compound; space group; system; method; average volume per atom [A^3/atom]; experiment
ordered Sn0.2Ge0.8Te; P21/m; -; r²SCAN+rVV10; 28.2; -
NbNiOs2; Cmcm; -; DFT (r2SCAN); 14.0; -
Mg(BF4)I; P42/ncm; -; DFT (r2SCAN); 17.2; -
K2GeAs2; Ibam; -; r²SCAN+rVV10; 30.2; volume 30.58 Å³/atom (diffraction)
AgBiOCl2; P21/m; -; r²SCAN+rVV10; 19.4; -
Ba3Sb2B2Se8; C2/m; -; r²SCAN+rVV10; 30.2; -
cesium hexafluoroarsenate; R-3; -; DFT (r2SCAN); 17.0; -
Hf2FeP2; P63/mmc; spin-paired calculation; DFT (r2SCAN); 15.4; -
CuNi4O5; I4/m; -; DFT (PBE); 9.4; -
cesium tetrafluoroaurate; P4/mbm; -; DFT (r2SCAN); 21.5; -
CrNbF6; P-1; -; r²SCAN+U; 14.5; CrNbF6 (I4/mmm): volume 16.22 Å³/atom (293 K, diffraction)
bismuth tantalate; P2/c; -; DFT (r2SCAN); 13.3; BiTaO4 (Pnna): volume 13.72 Å³/atom (diffraction)
LuSiH4Cl3; R-3; -; r²SCAN+rVV10; 21.0; -
HfSnO4; I41/a; -; r²SCANh; 11.2; -
MgSn2F6; Pa-3; -; DFT (r2SCAN); 18.0; -
FeCo6Ga; P-6m2; -; DFT (r2SCAN); 11.2; -